crystal & space group & case & theory & remark & result & experiment \\
\hline
rutile GeO2 & P42/mnm & started as Pnnm & PW91 & - & computed Eg 1.46 eV & optical gap = 5.35 eV (rutile, direct-allowed transition) \\
TlNbS₃ & Pnma & - & PBE & - & computed Eg 0.56 eV & - \\
SnZnS₂ & R3m & biaxially strained by -2.4% in the (0001) plane & LDA & - & strain energy 10.32 meV atom⁻¹; mean in-plane stress σ∥ (positive = tensile) -3.072 GPa & - \\
Sc₃NbN₄ & Pm3̄m & - & PBE & - & mean atomic volume 11.1 Å^3/atom & - \\
LiYAgP2 & Pmmm & - & PBEsol & - & maximum distance from P to its first-shell neighbors 2.215 Å & - \\
SiSn & P6₃/mmc & - & PBE & doubtful & mean density of states in a window of roughly ±0.2 eV centred on EF 0.528 states/eV per atom & - \\
LiCuH2 & P4/mmm & - & optB88-vdW & - & mean density of states in a window of roughly ±0.2 eV centred on EF 0.057 states/eV per atom & - \\
In₃Ga₃PAs₅ & Pmm2 & - & PBEsol & - & mean atomic volume 24.9 Å^3/atom & - \\
CaGa2 & P6/mmm & - & r2SCAN & - & DOS(EF) 0.387 states/eV per atom; Fermi-surface average of vF 7.704 10⁵ m/s & - \\
Ga₄AlN₅ & R3m & - & PBEsol & - & ΔEf -0.79 eV per atom & - \\
TiZrCrN3 & P3m1 & - & PBE & - & magnetic moment per atom 0.00 μ_B/atom & - \\
Ga₂AlBP₄ & R3m & - & LDA & - & ΔEf -0.30 eV per atom & - \\
ZrSnS₂Se₂ & Cm & +2.4% (100) biaxial strain, out-of-plane dimension fixed & LDA & doubtful & mean density of states in a window of roughly ±0.2 eV centred on EF 0.227 states/eV per atom & - \\
Cu₂GaAlSe₄ & I4̄ & uniaxial strain ∥ [100]: -1.5% & PBEsol & - & unit-cell parameter c 11.12 Å; ρ 5.246 g/cm3; mean distance to the closest neighbouring atom 2.394 Å; shortest Cu–neighbor distance in the first coordination shell 2.385 Å; maximum distance from Cu to its first-shell neighbors 2.387 Å; mean lateral strain ε_lat 0.570 % & - \\
Ca₂SbF & R3̄m & - & PBE & - & mean atomic volume 25.3 Å^3/atom & - \\
Y₂AlN₃ & P6₃mc & - & SevenNet-0 (machine-learned potential) & - & mean atomic volume 16.1 Å^3/atom & - \\
CaC₆ & Pm3̄m & at the lattice parameters of CaB₆ & r2SCAN & - & mean density of states in a window of roughly ±0.2 eV centred on EF 0.380 states/eV per atom & - \\
ZnGeN₂ & R3m & uniaxial strain ∥ [0001]: +1% & MACE-MPA-0+D3(BJ) (machine-learned potential) & - & mean atomic volume 11.9 Å^3/atom & unstrained ZnGeN2 (Pna21): volume = 11.40 Å³/atom (diffraction) \\
Zn₂TiSnO₆ & R3 & uniaxial strain ∥ [0001]: +1% & PET-OMat-S+D3(BJ) (machine-learned potential) & - & mean atomic volume 11.0 Å^3/atom & - \\
NiSi₂ & Fm3̄m & biaxially strained by +3% in the (111) plane & PBE & doubtful & strain energy 17.69 meV atom⁻¹ & - \\
GaBi & Pm3̄m & - & PBE & - & cell length a 3.722 Å; ρ 8.976 g/cm3; mean distance to the closest neighbouring atom 3.223 Å; shortest distance between bismuth and a neighbouring atom 3.223 Å & - \\
KAlMo₂O₈ & P3̄m1 & biaxially strained by +1.2% in the (0001) plane & PET-OMat-S (machine-learned potential) & - & mean atomic volume 16.9 Å^3/atom & - \\
WC-type NbN & - & - & PBEsol & doubtful: it includes the strain energy of another functional's geometry & total energy with respect to the NaCl-type structure -167.6 meV atom⁻¹ & - \\
hexagonal Ag₂O & P3̄m1 & - & PET-MAD-S 1.6 (machine-learned potential) & - & mean atomic volume 14.2 Å^3/atom & Ag2O (Pn-3m): volume = 17.50 Å³/atom (diffraction) \\